## TiNb2Zn6 (10-10) surface (P6/mmm, #191), 12.6 Å film
TM results
N(E) within ~0.2 eV of E_F: 0.756 states/eV per atom

## HfZr4Zn5 (110) surface (P4/mmm, #123), 4.6 Å film
DFT-PBEsol results
remark: doubtful: this method may have relaxed the cell to another structure than the given one
N(E) within ~0.2 eV of E_F: 1.407 states/eV per atom

## Sc4AsS3 (I4/mmm), (100) surface, 10.4 Å film
DFT (r2SCAN) results
N(E) within ~0.2 eV of E_F: 0.582 states/eV per atom

## WMn2Si (Fm-3m, #225)
HISS results
remark: doubtful
N(E) within ~0.2 eV of E_F: 0.034 states/eV per atom

## ScPd7Ga2 (I4/mmm)
DFT-PBEsol results
N(E) within ~0.2 eV of E_F: 0.193 states/eV per atom
G_VRH: 50.99 GPa
isotropic Young's modulus in the Voigt–Reuss–Hill (VRH) scheme: 138.2 GPa
single-crystal elastic constant C11: 213.4 GPa
single-crystal elastic constant C12: 128.3 GPa
single-crystal elastic constant C13: 136.4 GPa

## Nb5W4Mo (101) surface (P4/mmm, #123), 12.6 Å film
HISS results
N(E) within ~0.2 eV of E_F: 0.589 states/eV per atom

## Fe5Co3PdNi (P4mm), (110) surface, 7.6 Å film
DFT-PBEsol results
remark: doubtful
N(E) within ~0.2 eV of E_F: 0.856 states/eV per atom
spin polarization ratio near the Fermi energy: -56.24 %

## D019 Fe3Ge (P63/mmc)
DFT-PBEsol results
N(E) within ~0.2 eV of E_F: 0.715 states/eV per atom
spin polarization ratio near the Fermi energy: -26.52 %
largest local magnetic moment (spin contribution): 2.122 μB
measured: ordered moment 2 μB (hexagonal kagome, Mn3Sn type, for Fe)

## Ta5Pt (100) surface (Cmmm, #65), 10.0 Å film
r²SCAN+SOC results
N(E) within ~0.2 eV of E_F: 0.931 states/eV per atom

## La2Ni2Ga (Cmmm)
DFT-PBEsol results
N(E) within ~0.2 eV of E_F: 0.736 states/eV per atom

## Mg4ScSe5 (100) surface (I4/mmm, #139), 7.7 Å film
DFT-PBEsol results
N(E) within ~0.2 eV of E_F: 0.462 states/eV per atom

## Ru5Ni2 (11-20) surface (R-3m, #166), 5.3 Å film
hybrid DFT (HSE06) results
N(E) within ~0.2 eV of E_F: 0.767 states/eV per atom